Simulation summary

## AlAuS₂ [P4₂/m, no. 84]
DFT (r2SCAN) results
elastic Debye temperature θ_D: 145.4 K

## WNbLiO₆ [P4̄2₁m, no. 113]
DFT (r2SCAN) results
mean atomic volume: 11 Å³/atom
experiment: volume 11.29 Å³/atom (diffraction)

## IrCo₃Fe₂Ti₆ [I4mm, no. 107]
MACE-MPA-0 (machine-learned potential) results
mean atomic volume: 14 Å³/atom

## CdNiF₆ [R3̄, no. 148]
hybrid DFT (HSE06) results
mean atomic volume: 13 Å³/atom

## C₁₀H₄Br₄N₂ [Cc, no. 9]
PET-MAD-S 1.6+D3(BJ) (machine-learned potential) results
mean atomic volume: 15 Å³/atom
experiment: volume 15.21 Å³/atom (110 K, diffraction)

## PtNbTa [Fmmm, no. 69]
DFT-PBEsol results
elastic Debye temperature θ_D: 333.5 K

## AgLiSc₂S₄ [Ima2, no. 46]
MS2 results
direction-averaged hole mass m_h (harmonic mean): 0.702 m₀

## Sc2Fe2CSn2 [C2/m], spins alternating (010) planes
DFT (LDA) results
density of states within about 0.4 eV of the Fermi energy: 0.863 states/eV per atom
maximum site-projected spin moment: 1.199 μ_B